First-principles data

Task: estimate the DFT (r2SCAN) result for Cs2LiLaBi2 (P-4m2).
Answer: ΔHf -0.81 eV/atom

Task: estimate the DD-r2SCANH with spin-orbit coupling result for scheelite ThGeO4.
Answer: theoretical band gap 7.19 eV

Q: What does r2SCAN+rVV10 give for Cr2PoO6 (C2/c)?
A: The ΔHf is -1.80 eV/atom.

Q: What does DFT (r2SCAN) give for CaIrSi3 (I4mm)?
A: The magnetic moment is 0.00 μB/atom.

Task: estimate the HSEsol result for RbPt2Se3 (R-3m).
Answer: cell volume per atom 26.4 Å³/atom

Q: What does DFT-PBE give for Cs4SnO4 (C2/c)?
A: The ΔHf is -1.45 eV/atom.

Task: estimate the r2SCAN+rVV10 result for Ca3ThS4 (P63/mmc).
Answer: cell volume per atom 22.9 Å³/atom

Task: estimate the r2SCAN+rVV10 result for Ba2NiSb2 (Ibam).
Answer: highest magnetic moment on any atom 0.11 μ_B, saturation magnetic polarisation Js 0.01 T, absolute spin polarisation at the Fermi level 4 % and energetic preference for ferromagnetism over the lowest-lying alternative ordering 0.0 meV per magnetic atom

Q: What does an optimally tuned hybrid (PBE-based, with a spin-orbit correction) give for GaSbO4 (I41md)?
A: The theoretical Eg,dir − Eg,fund (OT hybrid functional) is 0.00 eV.

Task: estimate the r2SCAN+U fit to orders, Monte Carlo result for V3Re2F15 (C2) (transition: Curie).
Answer: TC from Jij fitted to energies of spin configurations 298 K

Task: estimate the DFT (r2SCAN) result for BZT (Ba3ZnTa2O9).
Answer: ΔHf -3.11 eV/atom

Task: estimate the DFT-PBE result for TmScS2 (P-3m1) (remark: 4f moments left out).
Answer: magnetic moment 0.00 μB/atom

Q: What does DFT (r2SCAN) give for Tl3Zn2F7 (R3m)?
A: The cell volume per atom is 18.6 Å³/atom.

Q: What does diffusion Monte Carlo on cohesion (with LDA's fixed nodes, against r2SCAN) give for CaMg2N2 (P-3m1)?
A: The cohesive energy correction ΔE_coh from diffusion quantum Monte Carlo is -0.13 eV/atom.

Task: estimate the DFT-PBE result for ZrBe2 (Fd-3m).
Answer: cell volume per atom 13.0 Å³/atom

In the lab, CsPbF3 (Pm-3m) shows a volume of 21.77 Å³/atom (diffraction).
Task: estimate the hybrid DFT (HSE06) result for cubic perovskite CsPbF3.
Answer: cell volume per atom 23.1 Å³/atom

Task: estimate the r2SCAN with independent particles and HSE06's gap, at 589 nm result for LiBO2 (Pna21) (gap: HSE06, wavelength: 589, thickness: 500).
Answer: sub-direct-gap refractive index n(589 nm) 1.65 and Δn at 589 nm (for hν < direct Eg) 0.004

Task: estimate the DFT (r2SCAN) result for OsCuAl2 (Cmme).
Answer: mass per unit volume 9.60 g/cc, energy relative to competing phases 75 meV atom⁻¹, cohesive energy per atom 5.20 eV/atom and electronic density of states at the Fermi level N(EF) 0.37 per eV per atom

Task: estimate the DFT-PBEsol result for VCo3Be2 (P-3m1).
Answer: magnetic moment 0.00 μB/atom

Q: What does DFT (r2SCAN) give for NaAgI2 (R-3m)?
A: The theoretical band gap is 3.05 eV.

Q: What does the Hubbard-I limit (on PBEsol, with multiplets scaled to measurement) give for LaYbAlO4 (I4mm)?
A: The f-ion oxidation state (Hubbard-I) is 2.

Q: What does r2SCAN+rVV10 give for ordered GaSe0.5S0.5 (P-3m1)?
A: The magnetic moment is 0.00 μB/atom.

Q: What does r2SCAN linear response, Monte Carlo give for CsFeO2 (Ima2)?
A: The T_N (linear response) is 1056 K.

Q: What does r2SCAN+U give for orthorhombic perovskite CaCoO3?
A: The ΔHf is -1.89 eV/atom.

As measured, BaAu2O4 (I41/a) has a volume of 15.14 Å³/atom (diffraction).
Q: What does DFT (r2SCAN) give for BaAu2O4 (Fmmm)?
A: The cell volume per atom is 17.6 Å³/atom.

In experiments on CuS (P63/mmc), the cohesive energy is 670.2 kJ/mol, or 3.473 eV per atom (298 K). In experiments on CuS (covellite, P63/mmc), the density is 4.7 g/cm³ (specific gravity of mineral).
Q: What does DFT-PBE give for CuS (Fm-3m)?
A: The mass per unit volume is 5.43 g/cc, the energy relative to competing phases is 127 meV atom⁻¹, the cohesive energy per atom is 3.37 eV/atom and the electronic density of states at the Fermi level N(EF) is 0.54 per eV per atom.

Task: estimate the DFT (r2SCAN) result for K9Au (P63/m).
Answer: mass per unit volume 1.26 g/cc and cohesive energy per atom 1.09 eV/atom

Task: estimate the r2SCAN+rVV10 result for K2RuF6 (P-3m1).
Answer: cell volume per atom 14.1 Å³/atom

Q: What does DFT-PBE give for ZrTaW (Imma)?
A: The cell volume per atom is 19.5 Å³/atom.

In the lab, FePO4 (Pnma) shows an ordered moment of 4.15 μB (for Fe, at 2 K, by neutron diffraction, on a powder).
Q: What does r2SCAN+U give for olivine FePO4?
A: The highest magnetic moment on any atom is 3.97 μ_B, the saturation magnetic polarisation Js is 0.00 T and the energetic preference for ferromagnetism over the lowest-lying alternative ordering is -56.3 meV per magnetic atom.

Task: estimate the DFT (r2SCAN) result for Eu2ON (P4/mmm).
Answer: highest magnetic moment on any atom 6.47 μ_B, saturation magnetic polarisation Js 2.36 T, absolute spin polarisation at the Fermi level 100 % and energetic preference for ferromagnetism over the lowest-lying alternative ordering 39 meV per magnetic atom

When LaMn2Ni3 (alloy, P6/mmm) is measured, the ordered moment is 2.45 μB (for Mn, 30 K, neutron powder diffraction).
Q: What does DFT (r2SCAN) give for LaMn2Ni3 (Pmma)?
A: The highest magnetic moment on any atom is 3.72 μ_B, the saturation magnetic polarisation Js is 0.00 T, the absolute spin polarisation at the Fermi level is 0.0 % and the energetic preference for ferromagnetism over the lowest-lying alternative ordering is -9 meV per magnetic atom.